DFT results

crystal & space group & system & method & remark & result & measured \\
\hline
AcMgGeBr & R-3m, rhombohedral & under 1 GPa & HSE06+D3(BJ) & - & computed min. direct gap 1.495 eV & - \\
KICl2 & P63/mmc & - & SCAN+rVV10 & - & volume 39.9 A^3/atom & KICl2 (P21/c): volume 33.47 Å³/atom (diffraction) \\
FrBiBr6 & R-3 & - & r²SCAN & doubtful: two programs disagree under PBEsol & crystal density 5.041 g/cm^3 & - \\
Cu2Ta & I4/mmm, tetragonal & - & HISS+SOC & - & computed E_g 0.00 eV & - \\
discandium carbide & P63mc, hexagonal & - & MACE-MPA-0 (machine-learned potential) & - & volume 17.7 A^3/atom & - \\
AlCdIr2 & Cmmm, orthorhombic & - & WC & - & average DOS within approximately ±0.4 eV of the Fermi level 0.471 states/eV per atom & - \\
Sr2MgSb2 & Cmc21 & -1.6% uniaxial strain along [001] & HSE & - & length of lattice vector a 4.785 Å; unit-cell edge length b 17.94 Å; lattice constant c 7.903 Å; crystal density 4.338 g/cm^3; avg. NN distance r_NN 3.051 Å; min. Sb–1NN distance 2.841 Å & - \\
ordered Cd0.25Zn0.75O & P-4m2, tetragonal & - & evGW0@PBEsol & - & computed E_g 1.48 eV & Cd0.25Zn0.75O (alloy, P63mc): band gap 2.46 eV (film, near-band-edge luminescence) \\